DFT results

r2SCAN+D3(BJ) run on Mg2YSbO6 (space group R-3) finished: directionally averaged hole effective mass (harmonic mean) = 2.003 mₑ
DFT-PBEsol run on TiPt2Ga (space group P63/mmc) finished: bulk resistivity at room temperature = 32.2 μΩ·cm
r2SCAN+rVV10 run on In2GeSTe2 (space group P3m1) finished: DOS within ~0.2 eV of E_F = 0.263 states/eV per atom
PET-MAD-S 1.6+D3(BJ) (machine-learned potential) run on HfTi2S6 (space group P-31m), -1.5% biaxial strain parallel to (0001), zero out-of-plane strain (remark: without LO-TO splitting) finished: highest phonon wavenumber at q = 0 (without LO–TO splitting) = 388 cm^-1
vdW-DF2 run on Mg2RuGa (space group P63/mmc) finished: atomic volume = 18.8 A^3/atom
DFT-r2SCAN run on K2CdO2 (space group I4/mmm) (remark: doubtful) finished: directionally averaged hole effective mass (harmonic mean) = 2.421 mₑ
SG4 run on Y3PtAl3Si2 (space group P-62m) finished: DOS within ~0.2 eV of E_F = 0.388 states/eV per atom, VRH shear modulus G = 72.82 GPa, Hill-averaged Young's modulus = 178.3 GPa, elastic modulus C11 = 176.7 GPa, elastic modulus C12 = 67.34 GPa, elastic modulus C13 = 69.25 GPa
DFT-r2SCAN run on NbIrTiAl (space group F-43m) (remark: not the ground state) finished: DOS within ~0.2 eV of E_F = 0.319 states/eV per atom, average v_F = 2.575 10⁵ m/s, spin polarisation in the vicinity of the Fermi level = -2.55 %, largest single-site spin moment (m_max) = 1.726 μ_B
SevenNet-0+D3(BJ) (machine-learned potential) run on ThCdNAs (space group R-3m), -1.5% [11-20] uniaxial strain finished: lowest optical-branch frequency at the BZ center (negative for an imaginary mode) = 55.61 cm^-1
DFT-PBEsol run on ScNi2Ge2 (space group I4/mmm), cell parameters taken from ScNi2Si2 finished: DOS within ~0.2 eV of E_F = 0.694 states/eV per atom
DFT-HSE06 run on K2MgBr2I2 (space group I4/mmm) finished: calculated E_gap = 4.24 eV
DFT-PBEsol run on β-PtI2 (space group P21/c) finished: formation energy = -0.35 eV per atom; vs observed: PtI2 (phase not stated): formation enthalpy = -16.7 kJ/mol (298 K)
DFT-PBEsol run on rhodium aluminide (space group P4/mmm) finished: atomic volume = 13.1 A^3/atom
DFT (LDA) run on NbPt2Ag (space group P4/mmm) finished: DOS within ~0.2 eV of E_F = 0.732 states/eV per atom, average v_F = 3.675 10⁵ m/s
DFT-PBEsol run on ordered In0.8Al0.2P0.8As0.2 (space group I-4m2), at 1 GPa finished: calculated lowest direct band-gap energy E_dir = 0.776 eV
DFT-PBEsol run on CuGeSb (space group P213) finished: DOS within ~0.4 eV of E_F = 0.461 states/eV per atom
BEEF-vdW run on AgMnSe2 (space group I-42d) (remark: not the ground state) finished: calculated E_gap = 0.00 eV
TASK run on RbC2N2Br (space group C2/m) (remark: doubtful) finished: directionally averaged hole effective mass (harmonic mean) = 2.695 mₑ
DFT-HSE06 run on ReO3-type tungstic oxide, +3.6% equibiaxial strain in (111) (remark: doubtful) finished: lowest optical-branch frequency at the BZ center (negative for an imaginary mode) = -415.8 cm^-1
DFT-HSE06 run on Sc3In3GaN7 (space group R3m), -1% equibiaxial strain in (0001) finished: calculated E_gap = 1.65 eV
BEEF-vdW run on ordered ScTe0.5S0.5 (space group R3m), +2% equibiaxial strain in (11-20) finished: atomic volume = 22.0 A^3/atom
DSH run on CaBiO2I (space group I4mm), on the lattice of PbBiO2I finished: calculated lowest direct band-gap energy E_dir = 3.426 eV, median ħω of optical transitions = 7.501 eV
MACE-MPA-0 (machine-learned potential) run on HfIr2Ga (space group I4/mmm) finished: VRH shear modulus G = 73.04 GPa, Hill-averaged Young's modulus = 197.6 GPa, elastic modulus C11 = 302.2 GPa, elastic modulus C12 = 201.9 GPa, elastic modulus C13 = 195.1 GPa, elastic modulus C33 = 242.9 GPa
MACE-MPA-0 (machine-learned potential) run on V8CrW3 (space group C2/m) finished: formation energy = -0.02 eV per atom
DFT-PBEsol run on scandium orthoniobate (space group C2/c) finished: calculated lowest direct band-gap energy E_dir = 3.419 eV; vs observed: ScNbO4 (P2/c): optical gap = 4.8 eV (from a fit with excitons, not a Tauc plot, at room temperature, by diffuse reflectance, on a powder)
DFT-PBEsol run on Cd3Sn2Se2Te3 (space group R3m), on the lattice of Pb3Sn2Se2Te3 finished: lowest optical-branch frequency at the BZ center (negative for an imaginary mode) = -35.80 cm^-1
PET-OMAD-S (machine-learned potential) run on Sc3InYN5 (space group R3m) finished: formation energy = -1.56 eV per atom
DFT-r2SCAN run on TiNbMoCo (space group F-43m) finished: DOS within ~0.2 eV of E_F = 0.500 states/eV per atom, spin polarisation in the vicinity of the Fermi level = 18.66 %, largest single-site spin moment (m_max) = 1.113 μ_B
MACE-MPA-0 (machine-learned potential) run on Ca2PdSe (space group R-3m) finished: elastic modulus C44 = 29.87 GPa, Poisson's ratio (Hill) = 0.278, longitudinal sound velocity v_l (polycrystalline) = 4.175 km/s, isotropic aggregate V_S = 2.316 km/s, elastic-constant Debye temperature T_D = 257.6 K
DFT-HSE06 run on NbRu3Si4 (space group R3) finished: elastic modulus C33 = 446.0 GPa, elastic modulus C44 = 76.54 GPa, Poisson's ratio (Hill) = 0.302, longitudinal sound velocity v_l (polycrystalline) = 6.806 km/s, isotropic aggregate V_S = 3.623 km/s, elastic-constant Debye temperature T_D = 506.3 K
DFT-r2SCAN run on InBiO4 (space group P2/c), +1.5% equibiaxial strain in (001) (remark: without LO-TO splitting) finished: highest phonon wavenumber at q = 0 (without LO–TO splitting) = 650 cm^-1
DFT-PBEsol run on BaBiO2I (space group I4mm), shear strain of +2.25% between the [100] and [001] directions (remark: without LO-TO splitting) finished: highest phonon wavenumber at q = 0 (without LO–TO splitting) = 393 cm^-1